{"formula": "PdSe2", "sg": "C2/c", "xc": "optB86b-vdW", "calculated band gap [eV]": 0.0, "experimental value": "PdSe2 (Pbca): band gap = 0.4 eV (powder, resistivity)"}
{"formula": "MnNbS3", "sg": "R32, rhombohedral", "xc": "HSE06+D3", "calculated band gap [eV]": 0.8}
{"formula": "strontium iodide", "sg": "Pnnm, orthorhombic", "xc": "HSE06", "calculated band gap [eV]": 4.8}
{"formula": "LiCu3O2", "sg": "Ibam, orthorhombic", "xc": "r2SCAN", "calculated band gap [eV]": 0.9}
{"formula": "Rb3Co2O5", "sg": "P21/m", "xc": "r²SCAN+U", "calculated band gap [eV]": 1.5}
{"formula": "Cs2KAl3F12", "sg": "R-3m, rhombohedral", "xc": "HSE06", "calculated band gap [eV]": 9.4}
{"formula": "Cs2TiI4Cl2", "sg": "I4/mmm, tetragonal", "xc": "DD-r²SCANH with spin-orbit coupling", "calculated band gap [eV]": 2.4}
{"formula": "RbMn2AlO6", "sg": "Cmcm, orthorhombic", "xc": "HSE06", "calculated band gap [eV]": 4.2}